Simulation summary

- GeP2 (Pa-3, cubic), P = 8 GPa: HSE06 average DOS within approximately ±0.4 eV of the Fermi level 0.145 states/eV per atom
- Cu6ZnGe (P-6m2, hexagonal): PBEsol ρ(300 K) 6.7 μΩ·cm
- In4AuSbAs4 (Imm2, orthorhombic): LDA average DOS within approximately ±0.4 eV of the Fermi level 0.387 states/eV per atom
- zinc-blende AlN: LDA volume 10.2 Å³/atom [lab value: AlN (P63mc): volume = 10.43 Å³/atom (diffraction)]
- Al2B3P4As (R3m, rhombohedral): TASK calculated direct gap E_g,dir 2.025 eV
- Al2B4As3Sb3 (P3m1, trigonal): r2SCAN reciprocal of the direction-averaged inverse hole effective mass 0.244 m0
- Pb4SSeTe2 (R3m): LDA CBM effective mass 0.57 m0
- IrPt (P4/mmm): RPA@r²SCAN formation enthalpy 0.11 eV per atom
- LiAgPbSnS2Se2 (P1, triclinic): HSE06 (remark: doubtful: it includes the strain energy of another functional's geometry) excess enthalpy over a mechanical mixture of C2 Li2PbSnS2Se2 and C2 Ag2PbSnS2Se2 2.109 meV per atom
- LaRuGe (P4/nmm): PBEsol average DOS within approximately ±0.4 eV of the Fermi level 0.712 states/eV per atom
- AlB3As4 (R3m, rhombohedral), with the lattice vectors of AlB3P4: TM average DOS within approximately ±0.2 eV of the Fermi level 0.112 states/eV per atom
- Nb7Pt (I4/mmm, tetragonal): r2SCAN (remark: without LO-TO splitting) top zone-centre optical mode 240 cm^-1
- Fe2Co (P-3m1, trigonal), +3% (0001) biaxial strain: PET-OMat-S (machine-learned potential) volume 12.0 Å³/atom
- CsNdS2 (P6_3/mmc, hexagonal), +1.5% (0001) biaxial strain: HSE06 calculated band-gap energy 3.13 eV
- ZrTaTi2 (Fm-3m): optB88-vdW average DOS within approximately ±0.2 eV of the Fermi level 2.022 states/eV per atom, mean Fermi velocity ⟨v_F⟩ 3.207 10⁵ m/s
- Ga2AlPAs2 (I-4m2), at 0.5 GPa: HSE06 calculated band-gap energy 2.14 eV
- Mg3Hf2ZrNi6 (Immm, orthorhombic): HISS average DOS within approximately ±0.4 eV of the Fermi level 0.494 states/eV per atom, excess enthalpy over a mechanical mixture of Fm-3m MgZrNi2 and Fm-3m MgHfNi2 0.425 meV per atom
- In5AlP4Sb2 (P3m1): GAM volume 28.9 Å³/atom
- Y2ZnPt3 (R-3m, rhombohedral): r2SCAN volume 18.4 Å³/atom
- Ca3GeO (Imma, orthorhombic), +2.25% (001) biaxial strain: r2SCAN calculated band-gap energy 0.36 eV [lab value: unstrained Ca3GeO (Imma): band gap = 0.8 eV (powder, diffuse reflectance)]
- gray tin (Sn), P = 0.5 GPa: r2SCAN a-axis length 6.543 Å, density 5.630 g/cc, mean nearest-neighbour distance 2.833 Å, minimum first-shell distance around Sn 2.833 Å, longest Sn–neighbour distance in the first coordination sphere 2.833 Å, volume change -1.127 % [lab value: Sn (alpha, Fd-3m) at ambient pressure: a = 6.489 Å; Sn (α, Fd-3m) at ambient pressure: density = 5.76 g/cm³ (293 K)]
- GeSi2C2Sn (I-4m2, tetragonal): LDA (VWN) average DOS within approximately ±0.2 eV of the Fermi level 0.176 states/eV per atom
- In7As6Sb (R3m): PBEsol volume 29.1 Å³/atom
- α-V2O5 (Pmmn), +3% biaxial strain in the (100) plane: PET-OMAD-S (machine-learned potential) volume 13.4 Å³/atom [lab value: unstrained V2O5 (Pmmn): volume = 12.80 Å³/atom (292 K, diffraction)]